Simulation summary

BaIn2B2O7 [No. 63], on the lattice of BaGa2B2O7 by HSEsol => calculated smallest direct gap 4.657 eV
SrGeBr6 [No. 225] by r2SCAN => calculated smallest direct gap 0.633 eV
Cd3Mg3Se2Te4 [No. 8] by HSE06 => calculated smallest direct gap 2.226 eV
Ga5NP4 [No. 44] by LDA => calculated smallest direct gap 0.296 eV
Sr2MgH6 [P-3m1] by DD-PBE0 => calculated smallest direct gap 4.543 eV
cubic barium titanate [No. 221] by HSE06 => calculated smallest direct gap 3.267 eV; vs experiment: band gap = 3.41 eV (thermal gap from high-temperature equilibrium conductivity (above 600 C), conductivity minimum vs PO2)
C20H8N2S4 [No. 4], at 4.5 GPa by optPBE-vdW => calculated smallest direct gap 1.536 eV
C2N2Se [No. 64] by HISS => calculated smallest direct gap 5.481 eV
AuSbO2 [No. 166], -2% biaxial strain in the (0001) plane by HSE06 => calculated smallest direct gap 2.537 eV
Sr3GeO [No. 62] by sX-LDA => calculated smallest direct gap 0.436 eV
strontium gold phosphide Sr2AuP [No. 160], on the lattice of Ba2AuP by r2SCAN => calculated smallest direct gap 1.027 eV
indium gallium scandium nitride InGa2Sc3N6 [No. 38], +2% biaxial strain in the (001) plane by HSE06 => calculated smallest direct gap 1.302 eV
ZnNbVO6 [Cm], +2% uniaxial strain along [100] by HSE06 => calculated smallest direct gap 4.080 eV, strain energy per atom 1.924 meV atom⁻¹, applied uniaxial stress (σ > 0 for tension) 2.511 GPa
wurtzite mercury telluride by LDA (remark: doubtful: the gap is so narrow that the bands may be crossed or inverted) => calculated smallest direct gap 0.016 eV; vs experiment: HgTe (F-43m): band gap = 0.0 eV (300 K)
C16H8N2 [P-1] by HSE06+D3(BJ) => calculated smallest direct gap 2.202 eV
Ta3SBr7 [Cm], +3% uniaxial strain along [010] by OFR2 => calculated smallest direct gap 0.864 eV
YAuOS [No. 67] by rVV10 => calculated smallest direct gap 0.457 eV
SrAgAuSiTe3Se [No. 1] by SCAN => calculated smallest direct gap 0.823 eV
C6H8N10O10 [No. 2], +1.6% biaxial strain in the (010) plane by B3PW91 => calculated smallest direct gap 3.992 eV
Cs6OS2 [No. 164], at 0.5 GPa by HSE06 => calculated smallest direct gap 3.246 eV, median of the optical transition energies 7.257 eV
UCdO4 [R-3m], +4.5% biaxial strain in the (0001) plane by HSE06 => calculated smallest direct gap 3.667 eV, hole conductivity effective mass (directional harmonic mean) 2.412 m₀
ZrSnS2Se2 [P3m1] by HSE06@PBE => calculated smallest direct gap 2.123 eV
C6F8O4 [No. 2], +1.5% uniaxial strain along [100] by HSE06+D3 => calculated smallest direct gap 4.576 eV
Pb5Se2I6 [No. 12] by HSE06 => calculated smallest direct gap 2.280 eV
carbon disulfide [No. 136], at 0.5 GPa by HSE03 => calculated smallest direct gap 3.608 eV
CH4N2Te [Pnma] by r²SCAN+D3(BJ) => calculated smallest direct gap 3.017 eV
Li2TeCl6 [No. 162] by rev-vdW-DF2 => calculated smallest direct gap 2.626 eV
chalcopyrite magnesium silicon arsenide [No. 122], -1.5% biaxial strain in the (100) plane by r²SCAN0 => calculated smallest direct gap 2.556 eV, median of the optical transition energies 5.798 eV; vs experiment: unstrained MgSiAs2 (I-42d): band gap = 1.83 eV
Zn5SeTe4 [No. 8], +3% uniaxial strain along [001] by mBJ => calculated smallest direct gap 2.154 eV
MgCu2SiSe4 [No. 121] by rev-vdW-DF2 => calculated smallest direct gap 0.685 eV
barium hafnium selenide Ba3Hf2Se7 [No. 139] by PBEsol => calculated smallest direct gap 0.504 eV
lithium strontium gold oxide LiSr2AuO4 [No. 123], +1% biaxial strain in the (001) plane by PBEsol => calculated smallest direct gap 1.300 eV